crystal; symmetry; system; method; remark; volume per atom [Å³ per atom]; lab value
Mg4HgSTe4; R3m; -; PET-OMAD-S (machine-learned potential); -; 31.3; -
W4AlGe; I422; -; PET-OMAD-S (machine-learned potential); -; 15.0; -
Hg2SeS; C2/m; -; HSE06 hybrid DFT; -; 26.0; -
Mo3AlGa2Sb3; Fmm2; -2.4% biaxial strain parallel to (100); HSE06 hybrid DFT; -; 16.3; -
CrC2; P6/mmm; -; r2SCAN meta-GGA; not the ground state; 8.0; -
ilmenite MgTiO3; -; -; PET-OMAD-S (machine-learned potential); -; 10.2; volume 10.25 Å³/atom (diffraction)
HfCu2; P6/mmm; +0.75% biaxial strain parallel to (0001); SG4; -; 14.6; -
full-Heusler LiIrGa2; -; -; DFT (PBEsol); -; 13.6; volume 13.53 Å³/atom (diffraction)
SiGe; Amm2; -; MS1; -; 21.2; -
MgZn3S3Se; Cm; -; PET-OMAD-S (machine-learned potential); -; 20.8; -
BaPbHf2O6; Cm; -; HSE06 hybrid DFT; -; 15.9; -
La2Rh2Ag; P2/m; -2.4% biaxial strain parallel to (001); DFT (PBEsol); doubtful: it relaxed to a cell whose proportions differ from the given one's by over 8%; 22.1; -
BaCa3S4; Cmmm; -; PET-OMAD-S+D3(BJ) (machine-learned potential); -; 23.8; -
K2PdS2; Immm; -; r2SCAN+D3(BJ); -; 23.5; -
PtPd2; P-3m1; -; r2SCAN+SOC; -; 15.0; -
rhombohedral LaFeO3; R-3c; uniaxial strain ∥ [0001]: -1%; PET-OMat-S (machine-learned potential); -; 12.4; unstrained LaFeO3 (Pnma): volume 12.14 Å³/atom (275 K, diffraction)